Within rev-vdW-DF2, a sheet of NiO8Cl2 (space group R-3) (2 layers) is found to have an energy of cleavage of 0.1 J m⁻². a (100)-oriented VNbBi₂O₈ surface (space group No. 119) (slab thickness = 3.7 Å) was studied in LDA+U, where its IP equals 7.5 eV. A freestanding sheet of Hf₃Se₅S was studied in DFT-LDA, where its E_vac − E_CBM equals 5.2 eV. Al₂NiRu (space group No. 123) was studied in GGA-PBEsol, where its elastic constant C13 equals 126.4 GPa, its elastic constant C33 equals 336.0 GPa and its elastic constant C44 equals 116.2 GPa. Within GGA-PBE, the (010) surface of HfPdSi (space group Pnma) (3.9 Å film) is found to have a surface energy of 1.9 J m⁻². CoCdO₂ (space group No. 166) was studied in MACE-MPA-0 (machine-learned potential), where its volume per atom equals 12 A^3/atom. Substitutional phosphorus on the tellurium site (P_Te) in ordered Cd₀.₅Hg₀.₅S₀.₅Te₀.₅ (space group No. 25) (dopant: P, 25%) was studied in GGA-PBEsol, where its a-axis length equals 4.298 Å, its lattice parameter b equals 4.203 Å, its c equals 6.247 Å, its doped-site bond distance d_avg, averaged over the 4 nearest neighbours equals 2.489 Å and its per-atom volume change ΔV/V_0 equals -4.577 %. Within optB88-vdW, ordered InGaSb₀.₇₅As₀.₂₅Bi (space group No. 160) (remark: doubtful: it includes the strain energy of another functional's geometry) is found to have a formation energy from the elements of 0.0 eV atom⁻¹. galena (PbS) (space group No. 225) was studied in GGA-PBEsol, where its polycrystalline shear modulus in the Voigt-Reuss-Hill approximation equals 32.22 GPa, its VRH Young's modulus equals 81.91 GPa, its elastic constant C11 equals 145.5 GPa, its elastic constant C12 equals 16.77 GPa, its elastic constant C44 equals 19.47 GPa and its VRH Poisson's ratio equals 0.271. In the lab, it shows a shear modulus of 34.3 GPa (treated as isotropic solid), a Young's modulus of 68.95 GPa (polycrystal, resonant ultrasound spectroscopy), a C11 of 127 GPa (galena, single crystal, 298 K), a C12 of 29.8 GPa (300 K), a C44 of 23 GPa (300 K) and a Poisson's ratio of 0.267 (treated as isotropic solid). Within PBE+D3(BJ), SnVS₄ (space group No. 12) is found to have a mean interlayer distance of 5.419 Å. Within PBEsol+U, a (100)-oriented Zn₃S₂Se surface (space group No. 44) (slab thickness = 9.6 Å) is found to have an E_vac − E_CBM of 3.6 eV. Within DFT-LDA, a freestanding sheet of VTiS₄ (space group No. 10) (number of layers: 2) is found to have a net spin moment of 0.0 μB/atom.